DFT results

NiMo4Ru (P3m1, No. 156) was studied in PBEsol, where its density equals 10.44 g/cm³, its mean distance to the nearest neighbour equals 2.667 Å, its lattice constant a equals 2.708 Å, its lattice constant c equals 13.61 Å and its mean distance from the Ru site to its 12 nearest neighbours equals 2.711 Å. Cu5Ru4Co3 (P3m1, No. 156) was studied in PBEsol (remark: without LO-TO splitting), where its top optical phonon equals 305 cm-1. Within MACE-MPA-0 (machine-learned potential), Hg2GeTe4 (I-4, No. 82) is found to have an energy of formation of -0.14 eV/atom. Within optB86b-vdW, Sr2CN2H2 (P-3m1) is found to have a hole mass (harmonic mean over directions) of 1.352 m_e. Within SCAN+rVV10, quaternary Heusler CoFeCrGe ((001) biaxial strain, ε = -1.6%) (remark: doubtful) is found to have a calculated band gap of 0.00 eV. Within SevenNet-0+D3(BJ) (machine-learned potential), AlGaInScSe6 (R3, No. 146) is found to have a volume of 22.9 Å³/atom. MnMg2Cl6 (C2/m, No. 12) (antiferromagnetic order between adjacent (110) planes) was studied in B3PW91, where its largest spin moment on one atom equals 4.546 μB. HgAgPS2O2 (C2, No. 5) was studied in GW (G0W0@r2SCAN), where its calculated smallest direct gap equals 3.454 eV. FeMnRb2C6N6 (Fm-3m, No. 225) (under uniaxial strain of +1% in the [111] direction) was studied in AM05, where its density of states within about 0.4 eV of the Fermi level equals 0.269 states/eV per atom, its spin polarisation near the Fermi level equals -88.76 % and its largest spin moment on one atom equals 0.871 μB. Within PBEsol, Au2ScAsSe4 (I-4) is found to have a hole mass (harmonic mean over directions) of 0.602 m_e. HfZr3VO10 (R3m) was studied in r2SCAN, where its net moment equals 0.07 μB/atom. In2CdSiO6 (R3, No. 146) (under uniaxial strain of +1.5% in the [0001] direction) was studied in HSE06, where its calculated band gap equals 2.90 eV. HfAgScTe4 (Imma, No. 74) was studied in LDA (remark: doubtful: it includes the strain energy of another functional's geometry), where its energy of formation equals -0.73 eV/atom. Within r2SCAN, Ni5Fe (P-62m, No. 189) (remark: doubtful: it includes the strain energy of another functional's geometry) is found to have an energy of formation of -0.04 eV/atom. BiCr2Te6 (P-31m, No. 162) (spin-unpolarized) was studied in LDA, where its density of states within about 0.4 eV of the Fermi level equals 1.152 states/eV per atom and its energy relative to the ferromagnetic start equals 500.7 meV per Cr atom. Sc5SbTe4 (Immm, No. 71) was studied in HSE06, where its energy of formation equals -1.24 eV/atom. Hf6ScGaN (P3m1) was studied in PBEsol, where its bulk modulus equals 117 GPa. Within PBEsol, Ge7C (Pm, No. 6) is found to have a volume of 19.8 Å³/atom. antifluorite Mg2Sn (Fm-3m) was studied in LDA, where its volume equals 24.5 Å³/atom. As measured, it has a volume of 25.73 Å³/atom (diffraction). PdMoTiTa (P4mm, No. 99) was studied in PBEsol, where its density of states within about 0.2 eV of the Fermi level equals 0.778 states/eV per atom and its mean Fermi velocity equals 3.506 10⁵ m/s. Within r2SCAN+rVV10, ordered SnSe1.5Te0.5 (P3m1, No. 156) is found to have a volume of 27.1 Å³/atom. Within r2SCAN+D3(BJ), C6H8N2 (P2_1/c, No. 14) (under 3 GPa) (remark: without LO-TO splitting) is found to have a top optical phonon of 3172 cm-1. Al4N2AsSb (Pmm2, No. 25) was studied in r2SCAN+SOC, where its density of states within about 0.2 eV of the Fermi level equals 0.192 states/eV per atom. Within PBEsol, ordered MnAl1.5Ga1.5 (C222, No. 21) is found to have a calculated band gap of 0.00 eV. Within HSE06, Mn4GeC2As (P-6m2, No. 187) (remark: doubtful) is found to have a volume of 13.3 Å³/atom. Ca3SiO5 (I4/mcm, No. 140) was studied in PBEsol, where its energy of formation equals -3.02 eV/atom. Measurements on Ca3SiO5 (phase not stated) find a formation enthalpy of -3.3732 eV/atom (single crystal, 298 K). Within HSE06, ordered MnClBr0.5I0.5 (R3m, No. 160) (under uniaxial strain of -0.5% in the [0001] direction) is found to have a net moment of 1.67 μB/atom. Within PET-OMat-S (machine-learned potential), Np2Te5 (P4_2/nmc, No. 137) (uniaxial strain ∥ [110]: +1.5%, transverse dimensions constant) is found to have an energy relative to the unstrained cell of 1.765 meV/atom and a uniaxial stress, positive in tension of 1.272 GPa. C4H12Ag2N4O8Pt (P21/c) (at 2 GPa) was studied in rVV10, where its mean electron mass equals 1.72 m_e. Within PET-OMAD-S (machine-learned potential), Zn3Pt5 (Pbam, No. 55) (remark: without LO-TO splitting) is found to have a top optical phonon of 219 cm-1. Within rSCAN, Mo2Ti3C2N3 (R3m, No. 160) (under 16 GPa) is found to have a density of states within about 0.2 eV of the Fermi level of 0.397 states/eV per atom. Within r2SCAN, ordered BaMg0.75Zn0.25 (P4/mmm, No. 123) ((001) biaxial strain, ε = +2.4%) is found to have a calculated band gap of 0.00 eV.